* NbMoN2 in P-3m1: PET-MAD-S 1.6 (machine-learned potential) bulk modulus B0 300 GPa
* Sc2CuO4 in R3m, rhombohedral: SevenNet-l3i5 (machine-learned potential) (remark: doubtful: it relaxed to a cell whose proportions differ from the given one's by over 8%) bulk modulus B0 153 GPa
* palladium(II) selenide (PdSe) in Fm-3m, cubic: PBE bulk modulus B0 106 GPa
* YAlO3 in R32: MACE-MPA-0 (machine-learned potential) bulk modulus B0 173 GPa [measured: YAlO3 (Pnma): bulk modulus = 192 GPa (isothermal equation of state from diffraction to 8.8 GPa)]
* Cs2PbSnCl6 in P4/m, tetragonal: PET-OMat-S+D3(BJ) (machine-learned potential) bulk modulus B0 23 GPa
* TiCrTe2 in P-3m1: MACE-MPA-0 (machine-learned potential) (remark: doubtful: it relaxed to a cell whose proportions differ from the given one's by over 8%) bulk modulus B0 66 GPa
* thallium chloride (TlCl) in Fm-3m, cubic: LDA bulk modulus B0 29 GPa [measured: TlCl (cubic, Pm-3m): bulk modulus = 23.6 GPa (single crystal, 293 K, from single-crystal elastic constants)]
* ScIn3O6 in R32, rhombohedral, R32 chemical order, 50% hetero-pairs: SevenNet-l3i5+D3(BJ) (machine-learned potential) bulk modulus B0 162 GPa
* R8 Sn in R-3: PET-OMAD-S (machine-learned potential) bulk modulus B0 39 GPa [measured: Sn (I41/amd): bulk modulus = 58.2 GPa (cast)]
* IrPt3Al4 in Pm, monoclinic: PET-OMat-S (machine-learned potential) bulk modulus B0 138 GPa
* In2GaSb3 in Imm2: optB88-vdW bulk modulus B0 38 GPa
* WMoS2Te2 in P-6m2, hexagonal: LDA bulk modulus B0 57 GPa
* Sc3NbN4 in Pm-3m, cubic: r²SCAN bulk modulus B0 245 GPa
* Sn4S7Se in P3m1, trigonal: PET-OMat-S+D3(BJ) (machine-learned potential) bulk modulus B0 36 GPa
* GeSi7 in Pmm2, orthorhombic: PBEsol bulk modulus B0 91 GPa
* HfZrN2 in P4/mmm, tetragonal: MACE-MPA-0 (machine-learned potential) bulk modulus B0 267 GPa
* PbGe5 in I-4m2, tetragonal: PET-MAD-S 1.6 (machine-learned potential) bulk modulus B0 54 GPa
* HgCaOSe in P3m1, trigonal: MACE-MPA-0 (machine-learned potential) bulk modulus B0 51 GPa
* CSi3 in P3m1, trigonal: PET-MAD-S 1.6 (machine-learned potential) bulk modulus B0 114 GPa
* MoSn2 in P6222, on the lattice of MoPb2: LDA bulk modulus B0 76 GPa
* In4Ga2P3As3 in Cm, monoclinic: PET-OMat-S (machine-learned potential) bulk modulus B0 56 GPa
* ScN in P63/mmc, started as NiAs type: PBE bulk modulus B0 185 GPa [measured: ScN (Fm-3m): bulk modulus = 221 GPa (powder, synchrotron XRD in a diamond anvil cell to 53.9 GPa)]
* Au in Fm-3m: SevenNet-0 (machine-learned potential) bulk modulus B0 135 GPa [measured: bulk modulus = 166 GPa (298 K)]
* In2AlAs3 in P-3m1, trigonal: PET-OMat-S (machine-learned potential) bulk modulus B0 62 GPa
* CaCuO2 in P4/mmm: PET-OMat-S (machine-learned potential) bulk modulus B0 125 GPa [measured: bulk modulus = 96 GPa]
* MgCd7S6Se2 in P3m1, trigonal: PET-MAD-S 1.6 (machine-learned potential) bulk modulus B0 57 GPa
* HfGeSi2O8 in Pm, monoclinic: PBEsol bulk modulus B0 254 GPa
* CsCl-type TlI in Pm-3m: rev-vdW-DF2 bulk modulus B0 21 GPa [measured: TlI (Cmcm): bulk modulus = 17.1 GPa]
* Ag2PbGeS4 in C2/m, monoclinic: PET-OMat-S (machine-learned potential) bulk modulus B0 66 GPa
* Al2PAs in R3m, rhombohedral, constrained to the Ga2PAs lattice: SevenNet-0 (machine-learned potential) bulk modulus B0 77 GPa
* niobium arsenide (NbAs) in I41md, tetragonal: PBE bulk modulus B0 162 GPa [measured: bulk modulus = 180 GPa (tetragonal, high-pressure XRD)]
* B5NP4 in Cm, monoclinic: PET-OMat-S (machine-learned potential) bulk modulus B0 172 GPa